Computed values

| crystal | space group | case | method | remark | result | measured |
|---|---|---|---|---|---|---|
| ordered Hg0.5Cd0.5Se0.5Te0.5 | R3m, #160 | (11-20) face, film 9.1 angstroms in thickness | PBE | - | surface energy 0.15 J/m² | - |
| ordered Rb0.75Cs0.25Cl0.75I0.25 | Pm-3m, #221 | Te_I center, substitution level 1/4 | PET-OMat-S (machine-learned potential) | - | substitution energy 2.18 eV | - |
| CoRh | P4/mmm | - | PBE | - | magnetic moment 0.92 μB per atom | - |
| ordered Sc0.75In0.25N | Pm-3m, #221 | V_N^{0} center (next to 6 Sc), periodic cell with 32 atoms | PBE | doubtful | net spin moment of the cell 0.196 μB; largest spin moment on one atom 0.013 μB | - |
| Zintl phase sodium thallide | - | (001) face, film 3.7 angstroms in thickness | PBEsol | - | work function 2.84 eV | - |
| TiGeSi | Fdd2, #43 | (110) face, film 6.4 angstroms in thickness | r2SCAN | - | work function 4.29 eV | - |
| GeSi2N4 | P21/m, #11 | (010) face, film 4.5 angstroms in thickness | PBEsol | - | ionization energy 5.95 eV | - |
| palladium ditelluride | - | (10-10) slab, thickness ≈ 11 Å, Se substituted for the outermost Te | PW91 | - | density of states within about 0.2 eV of the Fermi level 0.521 states/eV per atom | - |
| Sr2HfSnO6 | I4/m, #87 | V_O^{0} center (4-fold site), 30-atom simulation cell, with respect to the elemental phases | PBE | doubtful: it includes the strain energy of another functional's geometry | formation energy 4.49 eV | - |
| CoNbO4 | C2/m, #12 | - | PBEsol | doubtful | computed band gap 0.26 eV | - |
| Sc3Al2N5 | Immm | - | LDA | - | hole mass (harmonic mean over directions) 0.398 m_e | - |
| 2H-tantalum disulfide | - | V_Ta^{0} center, periodic cell with 24 atoms | PBE+D3(BJ) | - | mean outward shift of the defect site's first shell of neighbours 0.022 Å; largest shift of a host atom 0.069 Å | - |
| graphite (carbon) | P63/mmc, #194 | V_C^{0} center (site 1 of 2), 48-atom simulation cell, with respect to the elemental phases | SCC-DFTB+LJ (tight binding) | doubtful: it includes the strain energy of another functional's geometry | formation energy 8.37 eV | - |
| Li2LuIn | Fm-3m | (110) surface, 4.8 Å film | SevenNet-l3i5 (machine-learned potential) | - | surface energy 0.51 J/m² | - |
| VMnB2 | Amm2, #38 | (010) face, film 6.0 angstroms in thickness | PBEsol | - | density of states within about 0.2 eV of the Fermi level 0.720 states/eV per atom; spin polarisation near the Fermi level -8.90 %; largest spin moment on one atom 2.269 μB | - |
| stage-1 LiC6 | - | (10-10) face, film 7.5 angstroms in thickness | PBEsol | - | work function 5.58 eV | - |
| rock-salt BaSe | Fm-3m | (110) surface, 13.9 Å film | PBEsol+D3 | - | ionization energy 3.90 eV | BaSe (cubic, Fm-3m): ionisation energy 4.7 eV (298 K, photoelectric threshold) |
| MoCo2B4 | Immm, #71 | (001) face, film 12.4 angstroms in thickness | r2SCAN | doubtful: it includes the strain energy of another functional's geometry | surface energy 2.54 J/m² | - |
| KNa3Ga6 | I4mm | - | LDA | - | formation energy -0.12 eV per atom | - |
| ordered GaSb0.25P0.75 | P-43m, #215 | - | PBE | - | volume 23.3 Å³ per atom | - |
| Li3TlTe3 | Pm-3m, #221 | Pb_Tl center, substitution level 1/8 | PBE | - | lattice constant a 6.032 Å; mean distance from the doped site to its 6 nearest neighbours 3.038 Å; change in volume per atom 0.427 % | - |
| SnGe5 | P3m1 | neutral Sn vacancy, 24-atom cell, Ge-rich | LAK | doubtful: it includes the strain energy of another functional's geometry | formation energy 2.39 eV | - |
| CdGeBr6 | R3, #146 | - | PBE+D3(BJ) | - | volume 29.6 Å³ per atom | - |
| ZrSnS2Se2 | Pm | sheet, 1 layer | PET-OMat-S+D3(BJ) (machine-learned potential) | - | cleavage energy 0.36 J/m² | - |
| TaNbN | P3m1, #156 | Nb_Ta^{0} center, periodic cell with 27 atoms | RPBE | - | density of states within about 0.4 eV of the Fermi level 0.415 states/eV per atom | - |
| InGa2As2Sb | P3m1, #156 | (11-20) face, film 6.4 angstroms in thickness | r2SCAN | - | surface energy 0.49 J/m² | - |
| tiemannite (mercury selenide) | - | - | LDA | - | volume 28.1 Å³ per atom | volume 28.07 Å³/atom (diffraction) |
| Ti2SiO6 | C2, #5 | - | PBE | - | mean distance from Si to its 4 nearest neighbours 1.636 Å; mean distance from Ti to its 4 nearest neighbours 1.816 Å | - |
| MgZnO2 | P-4m2 | Sn substituting for Zn, 1 in 8 | PBE+D3(BJ) | doubtful: it includes the strain energy of another functional's geometry | substitution energy 1.71 eV | - |
| Li3TlSe3 | Pm-3m, #221 | - | r2SCAN | - | volume 24.5 Å³ per atom | - |
| ordered GaSb0.5As0.5 | Pmm2, #25 | V_Ga^{0} center (next to 1 As and 3 Sb), 24-atom simulation cell, with respect to the elemental phases | PBE | doubtful | formation energy 2.12 eV | - |
| ordered In0.5Al0.5As0.25P0.25Sb0.5 | Pm, #6 | - | r2SCAN | - | highest zone-centre vibration of the computed cell 347.4 cm⁻¹; energy of mixing from InAlAsSb and InAlPSb in the Pm structure 7.468 meV/atom | - |